Simulation summary

formula & symmetry & theory & remark & result & measured \\
\hline
Be$_{2}$KBr$_{3}$Cl$_{2}$ & C2 & r²SCAN+rVV10 & - & magnetic moment 0.00 μB per atom & - \\
KPt2B2 & I4/mmm & DFT-PBEsol & - & magnetic moment 0.00 μB per atom & - \\
OsMo$_{2}$B$_{2}$ & Pnnm & DFT-r2SCAN & - & volume 11.1 Å³ per atom & - \\
SnNbRh$_{2}$ & I4/mmm & DFT-r2SCAN & the magnetic order is undecided & magnetic moment 0.14 μB per atom & - \\
Mn$_{2}$MgSb$_{2}$ & P$\bar{3}$m1 & DFT-HSE06 & - & theoretical least direct gap 1.20 eV & - \\
InSrLi$_{7}$ & Amm2 & DFT-r2SCAN & - & magnetic moment 0.00 μB per atom & - \\
CsTlN$_{2}$O$_{6}$ & R3m & r²SCAN with spin-orbit coupling & - & valley splitting of the valence edge in r2SCAN 0.000 meV & - \\
Hf3TaC4 & Pm-3m & DFT-r2SCAN & - & formation energy -1.00 eV per atom & - \\
BeNa$_{2}$I$_{4}$ & Fd$\bar{3}$m & r²SCAN+rVV10 & - & theoretical band gap 3.52 eV & - \\
Ba2RuH5 & I4mm & DFT-r2SCAN & - & largest atomic moment 0.11 μB; magnetisation 0.07 T; size of the spin polarisation at Fermi level 14 %; lead of parallel spins over the best other order 50.2 meV per magnetic atom & - \\
AgCsF$_{4}$ & I4/mcm & r²SCAN+rVV10 & - & theoretical band gap 2.37 eV & - \\
TlH$_{2}$SCl & Pmma & DD-r²SCANH with spin-orbit coupling & - & excess of the least direct gap over the band gap by DD-r2SCANH 0.00 eV & - \\
ScBiSr$_{2}$O$_{6}$ & R$\bar{3}$ & DFT-HSE06 & - & theoretical least direct gap 3.79 eV & - \\
HgK$_{2}$Cs$_{2}$S$_{2}$ & P3m1 & r²SCAN+rVV10 & - & formation energy -1.00 eV per atom & - \\
SbF4 & Cm & r²SCAN+D4 & - & volume 15.6 Å³ per atom & SbF4 (P21/c): volume = 15.59 Å³/atom (diffraction) \\
ordered Hg$_{0.5}$Cd$_{0.5}$S & R$\bar{3}$m & r²SCAN+rVV10 & without LO-TO splitting & highest zone-center phonon 389 cm⁻¹ & - \\